Calculated properties

* Pt4CoNi5 (P4/mmm, No. 123): DFT-LDA volume per atom 12 A^3/atom
* ZnSe (P42/mnm, No. 136): HLE17 calculated smallest direct gap 2.283 eV; vs experimental value: ZnSe (F-43m): band gap = 2.7 eV (p-type)
* RhIn2 (Fm-3m, No. 225): GGA-PBEsol DOS near EF (about ±0.2 eV) 0.514 states/eV per atom, avg. Fermi velocity vF 8.492 10⁵ m/s, VRH shear modulus G 31.54 GPa, E_Hill 86.26 GPa, C11 150.0 GPa, C12 87.55 GPa
* Ba6Se4S (C2/m, No. 12), +2% biaxial (100) strain at constant perpendicular cell length: r²SCAN nearest-neighbor distance averaged over all atoms 3.297 Å, shortest bond length from S to its first coordination sphere 3.239 Å, maximum first-shell S–neighbour separation r_max 3.305 Å
* elpasolite Cs2NaYbCl6, ε_biax = +2.4% in the (001) plane: HSE (remark: doubtful: two programs disagree under PBEsol) E_strain 3.575 meV per atom
* Ta5W2 (C2/m, No. 12), ε_biax = -0.5% in the (001) plane: GGA-PBEsol DOS near EF (about ±0.2 eV) 0.908 states/eV per atom, E_strain 0.874 meV per atom, mean in-plane stress (negative in compression) -1.817 GPa
* Mo3Fe (Pm-3n), on the lattice of V3Fe: PBEsol+DMFT maximum dynamically screened moment of a d shell in the paramagnetic state 0.731 Bohr magnetons, highest instantaneous on-site magnetic moment of the d electrons 1.913 Bohr magnetons, quasiparticle mass renormalisation 1.507
* Sr3NbFe2Se9 (P-3m1): optB86b-vdW (remark: doubtful: it includes the strain energy of another functional's geometry) ΔEf -0.9 eV per atom
* ScCr2Ge2 (I4/mmm, No. 139), ε_biax = -0.5% in the (001) plane: HSE calculated electronic band gap 0.0 eV
* NiCu6Zn (P4/mmm, No. 123), ε_biax = +1.5% in the (001) plane: SevenNet-0 (machine-learned potential) volume per atom 12 A^3/atom
* Sb3Te4 (R-3m, No. 166): r²SCAN+D3(BJ) ΔEf -0.1 eV per atom
* Sr3SnHf2O9 (P4/mmm, No. 123), pressure: 1.5 GPa: mBJ average electron effective mass 0.50 m₀
* Ca2ScMoO6 (C2/m, No. 12): MACE-MPA-0 (machine-learned potential) VRH shear modulus G 70.27 GPa, E_Hill 182.1 GPa, Poisson's ratio νH in the Hill approximation 0.295, polycrystalline P-wave velocity 7.623 km s⁻¹, transverse wave speed cT in a polycrystalline solid 4.108 km s⁻¹, θD^el 586.1 K
* Hf6VSb2 (P-62m, No. 189), pressure: 6 GPa: BEEF-vdW DOS near EF (about ±0.2 eV) 0.750 states/eV per atom
* W2MoSe4Te2 (P3m1), +0.75% biaxial strain in the (0001) plane: r²SCAN+D3(BJ) volume per atom 23 A^3/atom
* TiAlO3 (Pnma, No. 62), +4.5% biaxial (001) strain at constant perpendicular cell length: GGA-PBEsol net magnetization 0.2 μB per atom
* K3TaSeTe3 (R3m, No. 160): r²SCAN volume per atom 38 A^3/atom
* NaZrPO5 (C2/c, No. 15), +3.6% biaxial (001) strain at constant perpendicular cell length: GGA-PBEsol (remark: doubtful) average electron effective mass 1.35 m₀
* C4H5BrN2O (P-1, No. 2): TASK (remark: doubtful) average electron effective mass 4.58 m₀
* ZrIn2Ga (I4/mmm): SCAN DOS near EF (about ±0.2 eV) 0.284 states/eV per atom, avg. Fermi velocity vF 7.726 10⁵ m/s
* MoWCo3 (Cc, No. 9): EAM (force field) volume per atom 13 A^3/atom
* La4AlSbSe2 (P2/m): AM05 DOS near EF (about ±0.2 eV) 0.494 states/eV per atom
* GeSb (R3m): optB88-vdW DOS near EF (about ±0.2 eV) 0.116 states/eV per atom
* C30H18 (C2/c, No. 15), pressure: 4 GPa: rVV10 volume per atom 9 A^3/atom; vs experimental value: C30H18 (C2/c) at ambient pressure: volume = 10.65 Å³/atom (296 K, diffraction)
* Hf2Ta6SiGe3 (C2, No. 5): r²SCAN+rVV10 (remark: doubtful: it includes the strain energy of another functional's geometry) ΔEf -0.5 eV per atom
* K3NaAu2Sb2 (Pm, No. 6): HSE average electron effective mass 0.28 m₀
* Sr5Ag (P4/mmm, No. 123): GGA-PBEsol ΔEf -0.1 eV per atom
* BaMoSbO6 (P-31c): GGA-PBEsol DOS near EF (about ±0.4 eV) 0.248 states/eV per atom
* Zr3InN (Pm-3m), -3% uniaxial strain along [001]: GGA-PBEsol uniaxial tensile stress (negative in compression) -2.951 GPa
* C22H14 (P-1, No. 2), pressure: 2 GPa: rVV10 (remark: doubtful: the cell isn't fully relaxed) volume per atom 8 A^3/atom; vs experimental value: C22H14 (P-1) at ambient pressure: volume = 9.61 Å³/atom (103 K, diffraction)
* FeCu3 (I4/mmm, No. 139), cell parameters taken from FeIr3: SevenNet-l3i5 (machine-learned potential) C44 47.35 GPa, Poisson's ratio νH in the Hill approximation 0.355, polycrystalline P-wave velocity 4.424 km s⁻¹, transverse wave speed cT in a polycrystalline solid 2.099 km s⁻¹, θD^el 293.6 K
* Fe3Co2 (P-3m1, No. 164), ε_biax = -3% in the (0001) plane: BEEF-vdW DOS near EF (about ±0.2 eV) 0.616 states/eV per atom, DOS spin polarization near EF -56.97 %, highest spin moment of any atom 2.719 Bohr magnetons